Calculated properties

- NbMo$_{2}$Se$_{2}$Te$_{4}$ (space group No. 156), -3% (0001) biaxial strain: HISS+SOC theoretical band gap 0.00 eV
- ScNiAs (space group F-43m), -1.5% biaxial strain in the (001) plane: r2SCAN (remark: without LO-TO splitting) highest zone-center phonon 282 cm-1
- Hf$_{2}$N$_{2}$Se (space group No. 71): HSE06 theoretical band gap 2.89 eV
- Ge$_{2}$Si$_{3}$C$_{3}$ (space group No. 156), +4.5% shear, axes [11$\bar{2}$0] and [1$\bar{1}$00]: PET-OMAD-S (machine-learned potential) energy relative to the unstrained cell 6.623 meV/atom, shear stress 3.920 GPa
- zinc-blende aluminium nitride: r2SCAN theoretical band gap 3.94 eV [lab value: band gap = 5.34 eV (zinc blende, indirect)]
- Hf$_{2}$Rh (space group No. 140): revTPSS (remark: doubtful: it includes the strain energy of another functional's geometry) formation energy -0.55 eV/atom [lab value: Hf2Rh (Fd-3m): formation enthalpy = -201 kJ/mol (give or take 0.016)]
- Y2SiGeO7 (space group P21/m): r2SCAN formation energy -3.16 eV/atom
- Mg$_{3}$Zn$_{2}$Se$_{5}$ (space group No. 12): GW (G₀W₀@r2SCAN) theoretical band gap 1.44 eV
- CrFeCoPb (space group No. 216): HISS (remark: doubtful) volume 17.9 Å³/atom
- Mg$_{2}$Sc$_{2}$Ni (space group No. 69): r2SCAN density 3.249 g/cm³, mean distance to the nearest neighbour 2.884 Å, mean distance from Ni to its 8 nearest neighbours 2.712 Å
- Au$_{5}$Cu (space group No. 164): PET-MAD-S 1.6 (machine-learned potential) volume 16.9 Å³/atom
- AcSCl (space group F-43m), +0.5% biaxial strain in the (111) plane: PET-OMat-S (machine-learned potential) energy relative to the unstrained cell 0.301 meV/atom, mean in-plane stress, positive in tension 0.329 GPa
- Al4HfZrN4 (space group P2/m): r2SCAN+D3(BJ) volume 11.4 Å³/atom
- SrZn$_{2}$F$_{6}$ (space group No. 12), +2.4% (001) biaxial strain: HSE06+BSE binding energy of the lowest direct exciton 1.921 eV, energy of the lowest bright exciton 5.518 eV, refractive index at 589 nm with excitons 1.524
- CdGaAlSe$_{3}$Te (space group No. 1): PBEsol electron effective mass 0.15 m_e
- Sc$_{2}$P (space group No. 129), in the unit cell of Sc$_{2}$As: PBEsol density of states within about 0.2 eV of the Fermi level 0.802 states/eV per atom, Drude plasma energy (mean over directions) 3.022 eV, Drude plasma energy (in the basal plane) 3.583 eV, Drude plasma energy (along c) 1.312 eV, resistivity times mean free path, ρλ (mean over directions) 16.40 10⁻¹⁶ Ω m², resistivity times mean free path, ρλ (in the basal plane) 11.71 10⁻¹⁶ Ω m²
- Li$_{3}$InAl$_{2}$S$_{6}$ (space group No. 82): r2SCAN volume 20.8 Å³/atom
- Mg$_{2}$Zn$_{3}$STe$_{4}$ (space group No. 160): PET-MAD-S 1.6 (machine-learned potential) formation energy -0.80 eV/atom
- Na2WO2F4 (space group C2/m): r2SCAN+D3(BJ) formation energy -2.64 eV/atom
- Zr$_{3}$NiN (space group No. 63): LDA density of states within about 0.4 eV of the Fermi level 0.625 states/eV per atom
- V2Tl (space group I4/mmm): MS1 volume 16.2 Å³/atom
- As2O3 (space group Pnma): rVV10 volume 14.2 Å³/atom [lab value: As2O3 (P21/c): volume = 15.41 Å³/atom (diffraction)]
- LaAgCdAs$_{2}$ (space group No. 156): PBEsol electron effective mass 0.11 m_e
- Al$_{2}$GaSbAs$_{2}$ (space group No. 1): PBEsol formation energy -0.28 eV/atom
- WZrC2 (space group P-6), on the lattice of WTiC2: HSE03 theoretical band gap 0.00 eV
- HfZr$_{3}$Cu$_{2}$ (space group No. 99), in the unit cell of HfZr$_{3}$Au$_{2}$: PET-OMAD-S (machine-learned potential) (remark: without LO-TO splitting) highest zone-center phonon 168 cm-1
- CdO (cadmium monoxide) (space group No. 216): HSE06 theoretical band gap 0.99 eV [lab value: CdO (Fm-3m): band gap = 0.84 eV (100 K, thermoreflectance)]
- Ba2ZnAl (space group P4/mmm): PBEsol (remark: without LO-TO splitting) highest zone-center phonon 176 cm-1
- K$_{2}$HgSiSe$_{4}$ (space group No. 121): HISS theoretical band gap 3.19 eV
- IrPt$_{3}$ (space group No. 123): WC (remark: doubtful) density of states within about 0.2 eV of the Fermi level 1.540 states/eV per atom
- In2Al2As3Sb (space group Amm2): PET-OMAD-S (machine-learned potential) bulk modulus 55 GPa
- Zr2In (space group P63/mmc): PET-OMAD-S (machine-learned potential) elastic constant C44 40.10 GPa, Poisson's ratio (Hill average) 0.305, longitudinal speed of sound in a polycrystal 4.599 km/s, transverse speed of sound in a polycrystal 2.436 km/s, elastic Debye temperature 291.1 K